DFT results

Al2InBO6 (space group Pnma) / r2SCAN / theoretical density: 4.91 g/cm3 / formation energy with respect to competing phases: 56 meV/atom / E_coh: 6.02 eV per atom
Zr2N2Po (space group Pnma) / HSE06 / calculated electronic band gap: 1.14 eV
InCaKI4 (space group Pnma) / r2SCAN / theoretical density: 3.89 g/cm3 / E_coh: 2.90 eV per atom
Pd6Co2Fe (0001) (space group P-31m) / r2SCAN / surface energy σ: 1.14 J m-2
AcSBr (space group R-3m), (0001) surface / r2SCAN+rVV10 / surface energy σ: 0.19 J m-2
InZnAgSe3 (51-2) (space group Cm) / r2SCAN+rVV10 / surface energy σ: 0.49 J m-2
scandium oxide fluoride (space group Pmmn) / r2SCAN+rVV10 / ΔH_f: -4.07 eV per atom
TiCaTeO6 (100) (space group P21/c) / r2SCAN / surface energy σ: 1.06 J m-2
carborundum (space group Pa-3) / r2SCAN, harmonic / minimum optical phonon frequency at q = 0 (r2SCAN, imaginary given as negative): 267 1/cm / maximum Γ-point phonon frequency ω_max (r²SCAN, no non-analytic term correction): 904 1/cm / min. cell-doubling phonon freq. (r2SCAN, imaginary as negative): 202 1/cm / largest-magnitude imaginary frequency in the r2SCAN phonon spectrum (shown as negative, 0 if none): 0 1/cm / maximum phonon wavenumber at the r2SCAN level: 917 1/cm / average phonon frequency (r2SCAN): 557 1/cm; vs experiment: SiC (3-layer polytype, F-43m): highest zone-centre phonon = 795 cm⁻¹ (Raman)
Al9CuNb4Zr2Mg2Sc2 (space group R-3m) / PBEsol / cell volume per atom: 17.2 Å³/atom
Pt4Si7 (space group P63/mmc) / r2SCAN / cell volume per atom: 15.9 Å³/atom
IrNb (space group P4/mmm) / r2SCAN / G-modulus: 109 GPa / Young's modulus E: 290 GPa; vs experiment: Young's modulus = 268 GPa (L1_0)
Cu11Au7Si2 (space group P1), (001) surface / BEEF-vdW, on RPBE's structures / H adsorption energy (BEEF-vdW): -0.06 eV / O adsorption energy (BEEF-vdW): -0.57 eV / ΔE_H* − ΔE_O* from BEEF-vdW: 0.50 eV
TcHg11Te4S8 (space group P1) / r2SCAN+rVV10 / max. atomic moment: 2.94 Bohr magnetons / volume magnetization μ_0M: 0.00 T / abs((N_↑ − N_↓)/(N_↑ + N_↓)) at E_F: 0.00 % / min(E_non-FM) − E_FM: -44 meV per magnetic atom
In5Se7 (space group R-3) / r2SCAN+rVV10 / theoretical density: 6.11 g/cm3 / formation energy with respect to competing phases: 20 meV/atom / E_coh: 3.33 eV per atom / density of states at the Fermi energy: 0.18 per eV per atom
In2Zn5Mg6Sb2O18F2 (space group I-4) / r2SCAN / cell volume per atom: 11.4 Å³/atom
PdNi2Co3 (space group C2/m) / r2SCAN / ΔH_f: 0.02 eV per atom
ReV2 (space group P-3m1) / r2SCAN / ΔH_f: -0.38 eV per atom
Ti9N7 (101) (space group C2/m) / r2SCAN / surface energy σ: 2.00 J m-2
Cd2Sr3As2Se2 (space group R-3m) / r2SCAN+rVV10 / calculated electronic band gap: 1.23 eV
V2Ta2C3 (001) (space group C2/m) / r2SCAN / surface energy σ: 2.41 J m-2
Mo2N3 (space group Cm), H_{i} / r2SCAN (remark: in a cell of 10 atoms) / E_bind (single H interstitial): 0.32 eV / partial atomic volume of a single added H atom: 4.6 Å^3
TiRu2Ge (space group Fm-3m) / HSE06 / cell volume per atom: 13.6 Å³/atom
Al2Zr6Sc3Ge6Te (space group Pmmn) / r2SCAN+rVV10 / bulk elastic modulus: 98 GPa
Bi2Nb4O13 (space group Cmc21) / r2SCAN+rVV10 / magnetic moment: 0.00 μB per atom
Sn2KI4Br (space group Cmcm) / DD-RSH-CAM with spin-orbit coupling / calculated electronic band gap: 2.25 eV
CuBS2 (space group Pmc21) / r2SCAN+rVV10 / cell volume per atom: 14.0 Å³/atom
Bi2HfMg (10-11) (space group P-3m1) / r2SCAN (remark: on (10−11), next to Hf) / r2SCAN activation energy for NH3 dissociation from the gas phase: 0.24 eV / r2SCAN E_act for NH3_ads dissociation: 1.19 eV / energy of the NH3 dissociation transition state with the r2SCAN functional: 0.24 eV
BeCN2 (space group P21/c), interstitial Cu / the study of a defect (r2SCAN, against HSE06's band edges) / defect formation energy for a midgap Fermi level, minimized over the allowed atomic chemical potentials: 2.61 eV / interstitial incorporation energy of copper from its elemental phase, with the Fermi level at the centre of the band gap: 2.61 eV
Mg3S3Cl4 (space group Cm) / r2SCAN / ΔH_f: -1.53 eV per atom
MgSc8S14H6Se2 (111) (space group C2) / r2SCAN / surface energy σ: 0.52 J m-2
TaSe2 (space group C2/m) / r2SCAN+rVV10 / ΔH_f: -0.92 eV per atom